First-principles data

Compound & Space group & Case & expt. & Theory & Remark & Result \\
\hline
PtSTe & P$\bar{3}$m1 & neutral antisite sulfur on the tellurium sublattice, 24-atom cell, from the pure elements & - & DFT-LDA & doubtful: it includes the strain energy of another functional's geometry & formation energy -0.11 eV \\
In2Si25C27 & Imm2 & middle pair & - & DFT (PBE) & doubtful: the moment doesn't fit the electron count, so bands are partly filled on this k-mesh & net spin moment of the cell 1.759 μB; largest spin moment on one atom 0.131 μB \\
TaSSe & P2$_1$/m & - & - & r2SCAN+D3(BJ) & doubtful: it includes the strain energy of another functional's geometry & formation energy -1.07 eV per atom \\
MgZn$_3$O$_4$ (magnesium zinc oxide) & P3m1 & silver on the magnesium site, 1 in 4 & - & DFT (PBE) & - & net spin moment of the cell 0.998 μB; largest spin moment on one atom 0.291 μB \\
Ni$_2$LuB$_2$C(100) surface & I4/mmm & 3.4 Å film & - & r2SCAN meta-GGA & - & density of states within about 0.2 eV of the Fermi level 0.490 states/eV per atom \\
Zn$_3$Cd$_2$S$_3$Te$_2$ & R3m & indium on the cadmium site (next to 1 S and 3 Te), 25% In & - & PBE+D3(BJ) & doubtful & net spin moment of the cell 0.385 μB; largest spin moment on one atom 0.112 μB \\
Sb$_2$Se$_3$ & Pnma & two-dimensional (2D) nanosheet, 2 layers & - & PBE+D3(BJ) & - & mean electron effective mass 0.19 electron masses \\
SnPtS2Se2 & Pm & sheet, 1 layer & - & DFT (PBE) & doubtful & ionization potential 5.37 eV \\
θ-CuAl$_2$ & - & - & volume = 14.96 Å³/atom (diffraction) & DFT (PBE) & - & volume 15.0 Å³ per atom \\
Ta$_2$NbSi$_6$ (tantalum niobium silicide) & C222 & neutral antisite silicon on the tantalum sublattice, 36-atom cell & - & r2SCAN meta-GGA & - & density of states within about 0.4 eV of the Fermi level 0.294 states/eV per atom \\
SnSi$_3$C$_2$Ge$_2$ & R3m & neutral germanium vacancy (3-fold site), 32-atom cell & - & DFT (PBEsol) & - & mean outward shift of the defect site's first shell of neighbours -0.468 Å; largest shift of a host atom 0.491 Å \\
Mg3SbAs & Cmme & - & - & DFT (PBEsol) & - & elastic Debye temperature 297.1 K \\